Simulation summary

Crystal	Symmetry	Functional	Mean atomic volume [A^3/atom]	measured
Ac3S4	#220	DFT-r2SCAN	26.5	-
Hf3Ir4Si4	Immm	DFT (LDA)	15.1	-
βII-Li3VO4	-	r²SCAN+rVV10	10.3	volume 10.65 Å³/atom (diffraction)
Cs2TeCl2F4	#2	DFT-r2SCAN	27.8	-
Na3Li8CuAl12O24	#166	DFT-HSE06	8.5	-
AgSb2O6	#12	DFT-r2SCAN	12.8	-
CaGaAlSiN4	P31	DFT-r2SCAN	11.4	-
TlGaTe2	#15	DFT-HSE06	35.9	TlGaTe2 (I4/mcm): volume 30.48 Å³/atom (diffraction)
CaPb3W4O16	#81	DFT-r2SCAN	14.6	-
Cs2CoF6	#225	r²SCAN+U	19.6	volume 19.68 Å³/atom (diffraction)
NaMgZnBeScSe5	Pm	DFT-r2SCAN	21.4	-
TmCo4Sn6	#121	DFT-r2SCAN	18.6	-
SnSbSe2S2	#164	r²SCAN+rVV10	25.5	-
FeCo5	#65	DFT-r2SCAN	11.1	-
Rb2CrO4	#70	r²SCAN+U	20.2	Rb2CrO4 (Pnma): volume 18.45 Å³/atom (293 K, diffraction)
Th6N5F	#12	DFT-PBEsol	16.7	-
ordered Sr2Mg0.5Zn0.5Pt3F18	#1	r²SCAN0	14.5	-
Sr6Ni3O11	#71	DFT-r2SCAN	13.3	-
W26C27	#187	DFT-r2SCAN	10.6	-
Fe3AlTe2	P63/mmc	DFT-r2SCAN	20.7	-
CdAlSbS	#160	HSE06+D3	26.2	-
InGaN2	C222	DFT-r2SCAN	13.3	-
ZnH(OH)	#198	DFT-r2SCAN	9.3	-
SrWO4	#14	r²SCAN+rVV10	15.3	-